{"formula": "MoSSe", "sg": "Cm", "case": "2D sheet, 3-layer", "xc": "PBE+D3(BJ)", "cleaving energy [J/m^2]": 0.56}
{"formula": "ordered Mg0.5Zn0.5O", "sg": "R-3m", "case": "neutral F interstitial (F(i)), 28-atom supercell, referenced to the pure elements", "xc": "GGA-PBEsol", "defect formation enthalpy ΔHf [eV]": 1.75}
{"formula": "HfZr4TiN6", "sg": "Cm", "xc": "PET-MAD-S 1.6 (machine-learned potential)", "ΔHf [eV atom⁻¹]": -1.93}
{"formula": "(10-10) wurtzite magnesia surface", "sg": "P63mc", "case": "17.2 Å thick film", "xc": "HSE", "calculated minimum direct band gap [eV]": 4.540, "experiment": "bulk MgO (magnesia, Fm-3m): band gap 7.8 eV"}
{"formula": "(001) HILi2O surface", "sg": "Pnma", "case": "9.7 Å thick film", "xc": "HSE06@PBE", "calculated minimum direct band gap [eV]": 4.782}
{"formula": "ordered GaTe0.75S0.25", "sg": "P1", "case": "Fe incorporated on the Ga sublattice (Fe(Ga)) (site 4 of 4), on 1 of 16 sublattice sites", "xc": "r2SCAN+D3(BJ)", "substitution energy E_sub [eV]": 1.74}
{"formula": "(001) LuO3Sc surface", "sg": "C2/m", "case": "17.6 Å thick film", "xc": "GGA-PBE", "E_vac − E_VBM [eV]": 6.10}
{"formula": "As2CaCo2", "sg": "I4/mmm", "xc": "GGA-PBEsol", "DOS within ~0.4 eV of EF [states/eV per atom]": 0.649, "spin polarization near EF [%]": 8.27, "maximum local spin moment [μ_B]": 0.601, "experiment": "ordered moment 0.37 μB (for Co, 10 K, saturation magnetisation)"}
{"formula": "silicon ditelluride (SiTe2)", "sg": "I-42d", "case": "(110) surface, 20.0 Å thick film", "xc": "GGA-PBEsol", "E_vac − E_VBM [eV]": 5.42}
{"formula": "Fe2CoPd", "sg": "P4/mmm", "xc": "PET-OMat-S (machine-learned potential)", "stiffness matrix element C44 [GPa]": 90.04}
{"formula": "AsGa4In2P2Sb3", "sg": "P1", "xc": "PET-OMAD-S (machine-learned potential)", "mean atomic volume [Å³ per atom]": 26.2}
{"formula": "Ge2N2O", "sg": "Cmc21", "xc": "HSE06@PBE", "calculated minimum direct band gap [eV]": 4.263}
{"formula": "InLiN4Ta2", "sg": "I-4m2", "case": "neutral Ta on the Li site (Ta(Li)), simulation box of 32 atoms", "xc": "GGA-PBEsol", "DOS within ~0.4 eV of EF [states/eV per atom]": 0.232}
{"formula": "aluminium sulphide (Al2S3)", "sg": "R-3c", "case": "neutral H interstitial (H(i)), 40-atom supercell, S-rich conditions", "xc": "r2SCAN+D4", "defect formation enthalpy ΔHf [eV]": 2.47}
{"formula": "galena (lead sulphide)", "case": "(001) surface, 12.0 Å thick film", "xc": "GGA-PBE", "average distance from each atom to its closest neighbor [Å]": 2.745, "slab thickness d between the centres of the outermost atoms [Å]": 8.943, "shortest interatomic distance [Å]": 2.739}
{"formula": "ordered W0.5Mo0.5SSe", "sg": "P3m1", "case": "ε_biaxial = -1.5%, strain plane (0001)", "xc": "r²SCAN", "calculated maximum bandgap in the neighbourhood of the Fermi energy [eV]": 0.877, "calculated HOMO-LUMO gap [eV]": 0.877, "experiment": "W0.5Mo0.5SSe (alloy, P63/mmc): optical gap 1.74 eV (nanostructure, UV-Vis absorbance)"}
{"formula": "orthorhombic ruthenium diboride", "case": "neutral vacant B site (Va(B)), simulation box of 24 atoms", "xc": "r²SCAN", "mean radial shift ⟨Δr⟩ of the defect's first neighbours (negative if inward) [Å]": -0.065, "largest displacement of a host atom [Å]": 0.084}
{"formula": "MoGeSi", "sg": "Cmcm", "xc": "MACE-MPA-0 (machine-learned potential)", "lowest zone-center optical phonon frequency (negative if imaginary) [cm⁻¹]": 153.8}
{"formula": "Mg2N6Si3Zn", "sg": "P31m", "xc": "PET-OMAD-S (machine-learned potential)", "isotropic shear modulus μ (Hill approximation) [GPa]": 88.53, "E_VRH [GPa]": 225.1, "highest phonon frequency at q = 0 for the cell used in the calculation [cm⁻¹]": 1021, "energy relative to the composition-weighted average of ZnSiN2 and MgSiN2 in their P3m1 forms [meV atom⁻¹]": -8.318}
{"formula": "ordered Ga0.5Al0.5N", "sg": "Cm", "xc": "r²SCAN", "lattice parameter a [Å]": 11.54, "unit-cell edge length b [Å]": 3.144, "c-axis lattice parameter [Å]": 7.453}
{"formula": "(010) K2PtS2 surface", "sg": "Immm", "case": "10.3 Å thick film", "xc": "HSE06@PBE", "calculated E_gap [eV]": 1.31}
{"formula": "(11-20) ferroelectric lithium tantalate surface", "sg": "R3c", "case": "10.3 Å thick film", "xc": "HSE06@PBE", "E_vac − E_VBM [eV]": 8.01}
{"formula": "BInSc3", "sg": "R-3m", "xc": "GGA-PBEsol", "remark": "doubtful", "DOS within ~0.4 eV of EF [states/eV per atom]": 0.826}
{"formula": "(0001) eta-Ni3Ti surface", "case": "14.6 Å thick film", "xc": "GGA-PBE", "E_surf [J/m^2]": 2.10}
{"formula": "Fe2ScIn3S8", "sg": "R-3m", "xc": "GGA-PBE", "mean atomic volume [Å³ per atom]": 21.4}
{"formula": "(100) beta-tin surface", "case": "8.7 Å thick film", "xc": "optB86b-vdW", "work function [eV]": 4.32, "experiment": "work function 4.4 eV ((100) face)"}
{"formula": "PdAuSn8", "sg": "C222", "xc": "vdW-DF-cx", "remark": "doubtful: it includes the strain energy of another functional's geometry", "ΔHf [eV atom⁻¹]": -0.17}
{"formula": "ordered HfSe1.5S0.5", "sg": "Cm", "case": "2D sheet, 2-layer", "xc": "PBE0@PBE", "E_vac − E_VBM [eV]": 6.38}
{"formula": "(11-20) CdPb3S4 surface", "sg": "R-3m", "case": "10.4 Å thick film", "xc": "GGA-PBE", "E_surf [J/m^2]": 0.32}
{"formula": "(010) Ag2GeS3 surface", "sg": "Cmc21", "case": "10.4 Å thick film", "xc": "GGA-PBEsol", "E_surf [J/m^2]": 0.27}
{"formula": "rock-salt NaCl", "sg": "Fm-3m", "case": "Se substituting for Cl, 1 in 27", "xc": "GGA-PBEsol", "lattice parameter a [Å]": 5.627, "average distance from the impurity site to the 6 nearest atoms [Å]": 2.907, "lattice volume change on a per-atom basis [%]": 0.905}
{"formula": "Ge4Si3C", "sg": "P3m1", "case": "(11-20) surface, 9.5 Å film", "xc": "PW91", "remark": "doubtful: it includes the strain energy of another functional's geometry", "E_surf [J/m^2]": 0.73}